Calculations on K2OsO2Br2Cl2 [Fmmm] with r²SCAN+D3(BJ)-ATM (remark: doubtful) yield a hole conductivity effective mass (directional harmonic mean) of 1.950 m₀.
Calculations on Rh2MnAl intermetallic [P4/mmm, no. 123] with r2SCAN yield a calculated band gap Eg of 0.0 eV.
With BLYP, we obtain for CrNi2Ag [P4/mmm] a DOS near EF (about ±0.2 eV) of 1.019 states/eV per atom and an average vF of 2.980 10⁵ m/s.
Calculations on NbAl [Cmmm] with HSE06 yield a calculated band gap Eg of 0.0 eV.
Calculations on CsCl-type PdCu with PBEsol yield a V/N of 13 Å^3/atom. In the lab, it shows a volume of 13.34 Å³/atom (diffraction).
With HSE06, we obtain for VAg3 intermetallic [Pm-3m, no. 221] (same cell size and shape as VPd3) a magnetic moment per atom of 1.0 μB/atom.
Calculations on Zn2Al2Se3Te2 [P-3m1, no. 164] with rVV10 yield a lowest ω_opt(Γ) (< 0 if imaginary) of -100.1 cm^-1.
With r2SCAN, we obtain for tantalum cobalt germanide (TaCoGe) [P4/nmm, no. 129] (-0.75% [001] uniaxial strain) a unit-cell parameter a of 3.684 Å, a c-axis length of 6.157 Å, a crystallographic density Dx of 12.42 g/cm³, a ⟨dNN⟩ of 2.462 Å, a shortest center-to-vertex distance in the Ta coordination polyhedron of 2.635 Å and a longest Ta–X distance (X = first-shell neighbor) of 2.735 Å.
Calculations on cesium potassium molybdenum bromide (Cs2KMoBr6) [Fm-3m, no. 225] with MACE-MPA-0 (machine-learned potential) yield an E_f of -1.5 eV/atom.
Calculations on Al7As2Sb5 [R3m, no. 160] with r2SCAN (remark: without LO-TO splitting) yield a top zone-centre optical mode of 366 cm^-1.
With WC, we obtain for Ir3Pt [R-3m] a DOS near EF (about ±0.2 eV) of 1.080 states/eV per atom and an average vF of 5.264 10⁵ m/s.
Calculations on Zn4SSe3 [Cm] (-1% biaxial strain in the (001) plane) with r2SCAN yield a V/N of 22 Å^3/atom.
Calculations on PNO [Cc] (-1.5% biaxial strain in the (001) plane) with PBEsol yield a total energy per atom referenced to zero strain of 1.663 meV/atom and an average in-plane stress (tensile positive) of -1.092 GPa.
With PET-OMat-S (machine-learned potential), we obtain for cubic Laves phase NbCr2 (+2.4% uniaxial deformation along [110], cell otherwise fixed) a total energy per atom referenced to zero strain of 7.011 meV/atom and an axial stress under uniaxial loading (tensile positive) of 6.658 GPa.
With r²SCAN+D3(BJ), we obtain for IF3 (iodine trifluoride) [Cmc21, no. 36] (at a pressure of 4 GPa) (remark: doubtful: it relaxed to a cell whose proportions differ from the given one's by over 8%) a V/N of 15 Å^3/atom.
With SevenNet-0 (machine-learned potential), we obtain for Hf2ZrNi intermetallic [P4/mmm, no. 123] a B0 of 103 GPa.
Calculations on lithium copper scandium selenide (LiCuSc2Se4) [I-42m, no. 121] (under +1.8% shear between [100] and [001]) with HSE06 yield a calculated direct gap Eg,dir of 2.639 eV.
With SOGGA11, we obtain for HfPdCu4 [F-43m] a V/N of 14 Å^3/atom.
Calculations on anti-CdI2-type dititanium oxide with LDA yield a V/N of 12 Å^3/atom.
With PET-OMat-S (machine-learned potential), we obtain for MgPtCu2 intermetallic [P4/mmm, no. 123] an elastic stiffness constant C44 of 80.50 GPa, a ν (Hill average) of 0.305, a vL (polycrystal) of 4.494 km s⁻¹, a polycrystalline shear wave velocity of 2.379 km s⁻¹ and a Debye temperature derived from elastic moduli of 328.9 K.
With N12, we obtain for SiC3O8 [C2, no. 5] an electron effective mass of 0.93 m₀.
Calculations on GeBiTe2Se [C2] (+1% biaxial strain in the (001) plane) with BEEF-vdW yield a lowest ω_opt(Γ) (< 0 if imaginary) of 23.79 cm^-1.
Calculations on Cu3In3SiSe8 [P-4] with HSE06 (remark: without LO-TO splitting) yield a top zone-centre optical mode of 430 cm^-1.
Calculations on Li2HfF6 [P-31m] with LDA (remark: doubtful: it includes the strain energy of another functional's geometry) yield an E_f of -3.6 eV/atom.